compound; space group; system; method; remark; result; observed
cubic CuCdPdLa; F-43m; -; PBE; -; "DOS near E_F (about ±0.2 eV) 0.532 states/eV per atom; average band velocity magnitude at E_F 5.553 10⁵ m/s"; -
A15 V3Ga; Pm-3n; +5.4% shear strain between [001] and [110]; LDA; -; "DOS near E_F (about ±0.2 eV) 1.726 states/eV per atom; maximum site-projected spin moment 0.000 Bohr magnetons"; -
orthorhombic VTi2ZrSi4; Pmm2; at 8 GPa; PBEsol; -; DOS near E_F (about ±0.2 eV) 0.555 states/eV per atom; -
bcc iron; Im-3m; -; PBE; -; "DOS near E_F (about ±0.2 eV) 0.964 states/eV per atom; average band velocity magnitude at E_F 3.949 10⁵ m/s; spin polarization near the Fermi level 47.43 %; maximum site-projected spin moment 2.226 Bohr magnetons"; ordered moment 2.2 μB (for Fe, neutron scattering)
tetragonal CuGaRbAs2; P-4m2; -; PBEsol+SOC; doubtful; DOS near E_F (about ±0.2 eV) 0.201 states/eV per atom; -
monoclinic PdPt3GeSi3; Pm; at 16 GPa; optB88-vdW; -; DOS near E_F (about ±0.2 eV) 0.230 states/eV per atom; -
hexagonal AgCo; P-6m2; -; LDA; -; "DOS near E_F (about ±0.2 eV) 1.318 states/eV per atom; average band velocity magnitude at E_F 2.742 10⁵ m/s; spin polarization near the Fermi level -76.03 %; maximum site-projected spin moment 1.683 Bohr magnetons"; -
rhombohedral Zr4HfN5; R-3m; under biaxial strain of +2% in the (0001) plane; PBE; -; "DOS near E_F (about ±0.2 eV) 0.341 states/eV per atom; energy relative to the unstrained structure 12.21 meV atom⁻¹; average in-plane stress (tensile positive) 8.310 GPa"; -